First-principles data

La-Pt-In compound LaPtIn (space group P-62m) | r2SCAN meta-GGA | bulk modulus: 94 GPa
Pt2BiSb (space group P-6m2) | rev-vdW-DF2 | energy of formation: -0.29 eV per atom
Zr2Mo3C5 (zirconium molybdenum carbide) (space group P-6m2), (10-12) surface | DFT-LDA | surface energy: 2.99 J/m²
PdOsO4 (palladium osmium oxide) (space group Cmmm) | r2SCAN meta-GGA | volume: 10.9 Å³ per atom
Ca2HfO4 (space group Pbca) | HSE06 hybrid DFT | theoretical least direct gap: 6.18 eV | theoretical band gap with spin-orbit coupling: 6.07 eV | density: 5.55 g/cm³ | energy above competing phases: 29 meV/atom
S5TeW3 (space group C2/m) | a fit to the RPA's screening (on r2SCAN's bands) | inverse range of the screening: 1.36 Å⁻¹
CsZr14S12 (cesium zirconium sulfide) (space group Cmmm), compare: mixture | DFT (PBEsol) | volume in PBEsol: 20.14 Å³ per atom | formation energy in PBEsol: -1.538 eV per atom
Li4RhH5 (lithium rhodium hydride) (space group I4/m) | r2SCAN meta-GGA | density: 2.84 g/cm³ | cohesive energy: 2.80 eV/atom | states at Fermi level: 0.142 per eV per atom [observed: Li4RhH5 (orthorhombic, Cmcm): density 2.895 g/cm³ (single crystal, X-ray density from unit cell, single-crystal X-ray diffraction)]
ScZrN2 (space group R-3m) | r2SCAN meta-GGA | bulk modulus: 237 GPa
Al2O3 (aluminum oxide) (space group R-3m) | HSE06 hybrid DFT | theoretical band gap: 0.00 eV [observed: Al2O3 (R-3c): band gap 8.8 eV]
Ge4K8O17Zn4 (space group P21) | r2SCAN meta-GGA | net moment: 0.00 μB per atom
Si9O17 (space group P31) | r2SCAN meta-GGA | bulk modulus: 49 GPa
Ge2LaO7Y (space group Imma) | r2SCAN meta-GGA | density: 6.26 g/cm³ | energy above competing phases: 67 meV/atom | cohesive energy: 6.01 eV/atom
AlBe4C2N (space group P3m1) | r2SCAN+rVV10 | energy of formation: -0.57 eV per atom
Li2Al2Ta2O9 (lithium aluminum tantalum oxide) (space group P-3c1) | r2SCAN meta-GGA | shear modulus: 63 GPa | Young's modulus: 161 GPa
Bi3Sb2Br2 (space group R-3m) | r2SCAN+D4 (remark: the magnetic order is undecided) | net moment: 0.05 μB per atom
CsN28Si14Ti2W5 (space group Pm) | r2SCAN meta-GGA | volume: 13.2 Å³ per atom
Sn3Ge (tin germanide) (space group I-42d), (0 0 1) surface | r2SCAN meta-GGA (remark: on the SnGe side of (001), N next to Sn, H to Ge) | barrier to splitting gaseous NH3 in r2SCAN: 0.50 eV | barrier to splitting adsorbed NH3 in r2SCAN: 1.30 eV | transition-state energy for splitting NH3 in r2SCAN: 0.5 eV | energy of NH3's fragments side by side in r2SCAN: -0.47 eV
Sr5V3O13 (space group P63/m), element: V | PBEsol+U+V | mean U by linear response: 6.21 eV | mean V to the ligands by linear response: 1.87 eV | d share of the valence-band top by PBEsol+U+V: 0.00 %
Cu6GeMoS8 (space group F-43m) | r2SCAN meta-GGA | energy of formation: -0.45 eV per atom
BaPbZr2O6 (space group R3) | HSE06 hybrid DFT | theoretical band gap: 4.86 eV
CaTe (space group F-43m) | r2SCAN+rVV10 | volume: 43.7 Å³ per atom [observed: CaTe (Fm-3m): volume 31.93 Å³/atom (diffraction)]
Sr2CaAl2N4 (space group C2/c) | r2SCAN meta-GGA | theoretical band gap: 2.58 eV
Cs2PtGe2 (cesium platinum germanide) (space group P-1) | r2SCAN+rVV10 | energy of formation: -0.29 eV per atom
Hf5MnSb3 (hafnium manganese antimonide) (space group P63/mcm) | r2SCAN meta-GGA | largest atomic moment: 2.65 μB | magnetisation: 0.11 T | size of the spin polarisation at Fermi level: 14 % | lead of parallel spins over the best other order: 32 meV per magnetic atom
In4Ga2O9 (space group Cmcm) | r2SCAN meta-GGA | energy of formation: -1.91 eV per atom
ZnBeTe2 (space group I-42d), neutral Zn vacancy, Zn-rich | r2SCAN+rVV10 | defect formation energy: 2.68 eV
Hf2SSi3 (space group Cmcm) | r2SCAN meta-GGA | density: 7.96 g/cm³ | energy above competing phases: 16 meV/atom | cohesive energy: 5.85 eV/atom | states at Fermi level: 0.18 per eV per atom
Ca-Mg-Al compound Ca3MgAl8 (space group P-4m2) | r2SCAN meta-GGA | energy of formation: -0.27 eV per atom
GaZrSe3 (gallium zirconium selenide) (space group P-3m1) | r2SCAN+rVV10 | density: 5.26 g/cm³ | energy above competing phases: 2 meV/atom | cohesive energy: 4.63 eV/atom
Be3SiPS2Cl3 (space group Fmm2) | r2SCAN+rVV10 | energy of formation: -1.19 eV per atom
BaBeO2 (barium beryllium oxide) (space group Cmce), Au at an interstitial site (Au_i) | r2SCAN, against HSE06's band edges | defect's donor level, below the conduction-band bottom: 1.91 eV | defect's acceptor level, above the valence-band top: 3.62 eV | defect's deepest level, from the nearer band edge: 1.91 eV